compound; space group; system; method; volume per atom [Å^3/atom]; lab value
inverse spinel CdIn2O4; #74; biaxially strained by -0.75% in the (001) plane; MACE-MPA-0 (machine-learned potential); 14.3; unstrained CdIn2O4 (Fd-3m): volume 13.75 Å³/atom (diffraction)
ordered Ta0.75Nb0.25C; #65; -3% uniaxial strain parallel to [010]; PBE; 11.0; -
L12 Ni3Fe; Pm-3m; -; PBEsol; 10.6; volume 11.14 Å³/atom (diffraction)
Cd5ZnTe6; #156; biaxially strained by +1.5% in the (11-20) plane; LDA; 32.6; -
Cd3ZnSe4; P21; -; Stillinger-Weber (force field); 26.4; -
Sb4GaVO10; Cm; -2.4% biaxial strain in the (001) plane; PBE; 14.8; -
rutile GeO2; -; -; PET-MAD-S 1.6 (machine-learned potential); 9.3; volume 9.26 Å³/atom (diffraction)
C40 NbSi2; P6422; -1.5% uniaxial strain along [1-100]; PBEsol; 14.2; unstrained NbSi2 (P6222): volume 14.60 Å³/atom (diffraction)